Simulation summary

According to PBEsol, monoclinic KO3Cl has a volume of 17.2 Å³ per atom. As measured, it has a volume of 17.05 Å³/atom (diffraction).
At the PBEsol level, Al3P2N (Cmc21) shows a volume of 16.3 Å³ per atom.